Simulation summary

When rock-salt SrO (space group Fm-3m) is calculated with HSEsol, the bulk modulus is 100 GPa. Experiment gives it a bulk modulus of 88 GPa (rocksalt, adiabatic).
When monoclinic sodium iridate (space group C2/m, monoclinic) is calculated with HSE06+D3, the computed band gap is 1.10 eV. When it is measured, the band gap is 0.34 eV (monoclinic layered honeycomb, single crystal, 130 K, angle-integrated photoemission with in-situ potassium deposition).
When farringtonite Mg3(PO4)2 (space group P21/c) is calculated with PBE0, the volume is 12.3 Å³ per atom. Experimentally, Mg3(PO4)2 (P21/c) has a volume of 12.24 Å³/atom (296 K, diffraction).
We ran r²SCAN+D4 on GdRh2 (space group Fd-3m) and found that its net magnetic moment is 2.34 μB per atom. In experiments on it, the saturation moment per atom is 2.343 μB (magnetisation in fields up to 50 kOe).
We ran BLYP on tetragonal Ag2Gd (space group I4/mmm, tetragonal) (remark: in its own antiferromagnetic order) and found that its net magnetic moment is 0.00 μB per atom.
We ran HSE on Heusler Rh2MnGe (space group Fm-3m) and found that its formation energy is -0.79 eV per atom.
When B2 NiGa (space group Pm-3m) is calculated with revPBE, the volume is 12.7 Å³ per atom. Measurements on it find a volume of 12.09 Å³/atom (diffraction).
We ran GGA-PBEsol on rhombohedral B4C (space group R-3m) and found that its longitudinal speed of sound is 13.6 km/s, its transverse speed of sound is 8.29 km/s and its Debye temperature is 1397 K. Measurements on it find a longitudinal speed of sound of 14.14 km/s (polycrystal, ultrasonic), a transverse speed of sound of 8.74 km/s (ceramic, 298 K, hot-pressed, 97% purity, about 99% dense, unstressed, ultrasonic pulse-echo) and a Debye temperature of 1300 K (rhombohedral).
When InI (space group Cmcm) (on the r2SCAN+rVV10 structure) is calculated with DD-r²SCANH with spin-orbit coupling, the computed least direct gap is 1.78 eV.
When tugarinovite (molybdenum dioxide) is calculated with BLYP, the formation energy is -2.07 eV per atom. Experiment gives MoO2 (P21/c) a formation enthalpy of -588.9 kJ/mol, or -2.035 eV/atom (298 K).
When hexagonal lithium iodate is calculated with revPBE+D3, the volume is 13.0 Å³ per atom. Experimentally, LiIO3 (P63) has a volume of 13.44 Å³/atom (diffraction).
When alpha-calcium tetraborate is calculated with BLYP, the volume is 10.6 Å³ per atom.
We ran HSEsol on B1 lead sulfide and found that its electronic permittivity is 14.6. When it is measured, the electronic permittivity is 18.4 (NaCl type, 77 K).
When defect chalcopyrite zinc indium telluride is calculated with r²SCAN+D3, the lattice constant a is 6.161 Å and the lattice constant c is 12.348 Å. In the lab, it shows a = 6.122, c = 12.24 Å (defect chalcopyrite, 298 K).
When monoclinic chromium(II) fluoride (space group P21/c, monoclinic) is calculated with DFT-LDA (remark: in its own antiferromagnetic order), the net magnetic moment is 0.00 μB per atom.
We ran HSE on trigonal In2Zn3S6 (space group P3m1, trigonal) and found that its formation energy is -0.77 eV per atom.
We ran PBE0 on thenardite (sodium sulfate) (space group Fddd, orthorhombic) and found that its computed band gap is 7.77 eV.
When C15 GdFe2 (space group Fd-3m) is calculated with B3LYP, the net magnetic moment is 1.06 μB per atom. Measurements on GdFe2 (Fd-3m) find a saturation moment per atom of 1.18 μB (C15 Laves phase).
When tetragonal ZnEu2Ge2OS6 (space group P-421m, tetragonal) is calculated with r²SCAN+D3, the net magnetic moment is 1.17 μB per atom.
We ran r²SCAN on spinel cadmium ferrite and found that its lattice constant a is 8.706 Å. When CdFe2O4 (Fd-3m) is measured, a = 8.684 Å (spinel).
We ran GGA-PBE on cubic iron(II,III) oxide and found that its elastic constant C33 is 232 GPa, its elastic constant C44 is 60.6 GPa and its elastic constant C66 is 60.6 GPa. When Fe3O4 (Fd-3m) is measured, the C44 is 95.5 GPa (magnetite, spinel, single crystal, 298 K).
We ran DFT-LDA on baghdadite (ZrCa3Si2O9) and found that its computed least direct gap is 4.78 eV.
We ran r²SCAN+D3 on Tl-2212 (Tl-2212) and found that its longitudinal speed of sound is 4.73 km/s, its transverse speed of sound is 2.63 km/s and its Debye temperature is 356 K. In the lab, Tl2Ba2CaCu2O8 (I4/mmm) shows a Debye temperature of 255 K (calorimetric, low-temperature limit).
We ran vdW-DF-cx on K2NiF4-type strontium orthotitanate and found that its lattice constant a is 3.877 Å and its lattice constant c is 12.544 Å. As measured, it has a = 3.884, c = 12.6 Å (K2MgF4 type).
When orthorhombic barium zinc fluoride (space group Cmc21, orthorhombic) is calculated with vdW-DF-cx, the elastic constant C33 is 76.9 GPa, the elastic constant C44 is 17.2 GPa and the elastic constant C66 is 28.6 GPa.
We ran HSE on zinc-blende InSb (space group F-43m) (on the r2SCAN+rVV10 structure) and found that its computed band gap is 0.35 eV. In the lab, InSb (F-43m) shows a band gap of 0.17 eV (zincblende, 300 K).
We ran vdW-DF-cx on CuNb3O8 (space group P21/c) and found that its lattice constant a is 7.491 Å, its lattice constant b is 5.051 Å, its lattice constant c is 15.244 Å and its cell angle β is 107.37 degrees. In the lab, it shows a = 7.536 Å (powder X-ray diffraction, on the paper's own axes).
When triclinic copper tungstate is calculated with rVV10, the formation energy is -1.78 eV per atom. As measured, it has a formation enthalpy of -1105 kJ/mol, or -1.9088 eV/atom (298 K).
We ran revTPSS on tenorite (cupric oxide) and found that its lattice constant a is 4.402 Å, its lattice constant b is 3.772 Å, its lattice constant c is 5.135 Å and its cell angle β is 97.94 degrees. Experiment gives it a = 4.65, c = 5.11 Å (on the paper's own axes).
We ran BLYP on NbI5 (space group P-1) (remark: it relaxed far from the starting structure) and found that its formation energy is -0.52 eV per atom. As measured, NbI5 (phase not stated) has a formation enthalpy of -270 kJ/mol, or -0.466 eV/atom (298 K).
When NaInSe2 (space group R-3m) (on the r2SCAN structure) is calculated with G0W0 and the Wannier-Mott model, for the lowest exciton, which may be dark or indirect (remark: estimated for the indirect exciton, with the direct one at 2.38 eV, and with the binding by the Wannier–Mott model), the computed optical gap is 2.20 eV.
We ran B3LYP on Er-211 (Er211) (remark: 4f moments left out) and found that its spin moment of Cu is 0.67 μB.